defect chalcopyrite Ga₂S₄Zn by LDA → lattice parameter along the a axis 5.189 Å, lattice parameter c 10.225 Å [measured: a = 5.27, c = 10.4 Å]
Ir₃La [R3̄m] by AM05 → lattice parameter along the a axis 5.334 Å, lattice parameter c 26.318 Å [measured: a = 5.32, c = 26.34 Å (rhombohedral PuNi3 type, hexagonal setting, diffraction)]
corundum-type Mg4Ta2O9 [P-3c1] by r2SCANh → calculated Eg (direct) 5.77 eV
Cl₇Nb₃Se₅ [P2₁/m], geometry: r2SCAN-rVV10 by G0W0 from r2SCAN → calculated energy band gap 2.3 eV [measured: band gap 1.49 eV (monoclinic, 300 K)]
kagome-staircase Ni₃O₈V₂ by r²SCAN → polycrystalline shear modulus G 72.0 GPa, isotropic Young's modulus 186 GPa, isotropic transverse contraction ratio 0.288, elastic modulus C11 234 GPa, elastic modulus C12 96.7 GPa, elastic modulus C13 97.7 GPa
KNb₃O₈ [Cmcm], r2SCAN-optimized structure by r2SCAN0 → calculated energy band gap 5.2 eV [measured: optical gap 3.06 eV (solid-state synthesis, photocatalyst powder)]
InO₄V [Cmcm] by optB88-vdW → elastic modulus C33 140 GPa, elastic modulus C44 44.1 GPa, elastic modulus C66 33.7 GPa
BiTeI [P3m1] by vdW-DF3-opt2 → calculated energy band gap 1.1 eV [measured: optical gap 0.46 eV (E parallel to c, possibly direct transition)]
CdS₄Yb₂ thiospinel by B3LYP → spin moment of ytterbium 0.95 μB
RbCuZrS3 [Cmcm] by AM05 → mean atomic volume 22 Å³ per atom
LaRh [Cmcm] by LAK → enthalpy of formation -0.7 eV/atom [measured: formation enthalpy -113 kJ/mol, or -0.584 eV/atom (298 K, high temperature calorimetry)]
zinc-blende AlP [F4̄3m], r2SCAN-optimized structure by HSE06 with spin-orbit coupling → calculated Eg (direct) 4.13 eV [measured: smallest direct gap 3.62 eV]
cotunnite (PbCl2) [Pnma] by r²SCAN → calculated Eg (direct) 4.44 eV [measured: band gap 4.86 eV (orthorhombic, 5 K, from n=1 and n=2 excitons, assumed hydrogenic, exciton series)]
LiNiO₄P [Pnma] by r2SCAN+D3 (remark: the highest of several in any direction; with HSE06's ε∞) → zone-centre longitudinal optic mode frequency 1185 cm⁻¹
hexagonal GaInO₃, r2SCAN-optimized structure by HSE06 with spin-orbit coupling → calculated energy band gap 3.3 eV [measured: GaInO3 (β-Ga2O3 type, C2/m): band gap 3.3 eV (approximate)]
alpha-Sn by LDA (remark: without LO-TO splitting) → highest-frequency Γ mode without LO–TO splitting 185 cm⁻¹ [measured: Sn (diamond cubic (alpha-Sn), Fd-3m): highest zone-centre phonon 198 cm⁻¹ (film, 300 K, Raman spectroscopy)]
Th2S3 [Pnma] by BEEF-vdW, with its ensemble's spread → enthalpy of formation -2.0 eV/atom [measured: formation enthalpy -258.6 kcal/mol (298 K, solution calorimetry)]
MgSe₄SnSr [Fdd2] by B3LYP → mean atomic volume 31 Å³ per atom [measured: volume 28.47 Å³/atom (293 K, diffraction)]
Na₃Li(SO₄)₂·6H₂O [R3c] by vdW-DF3-opt2 → polycrystalline shear modulus G 16.7 GPa, isotropic Young's modulus 43.1 GPa, isotropic transverse contraction ratio 0.290, elastic modulus C11 58.7 GPa, elastic modulus C12 22.8 GPa, elastic modulus C13 21.3 GPa
stibiocolumbite (NbO₄Sb) by HSEsol → calculated energy band gap 3.7 eV [measured: band gap 3.12 eV (powder)]
YbAs [Fm-3m] by r2SCANh → mean atomic volume 24 Å³ per atom [measured: volume 23.12 Å³/atom (diffraction)]
LaNiC2 [Amm2] by r2SCAN+D3 → enthalpy of formation -0.3 eV/atom
rock-salt AgBr, r2SCAN-optimized structure by r2SCAN with independent particles and HSE06's gap, at 589 nm → index of refraction 2.34, birefringence Δn 0.000 [measured: refractive index 2.253 (bromargyrite (halite type), at 589 nm)]
BrCuSe₃ [Pmna] by PBE+D3 → elastic modulus C33 66.1 GPa, elastic modulus C44 16.0 GPa, elastic modulus C66 11.3 GPa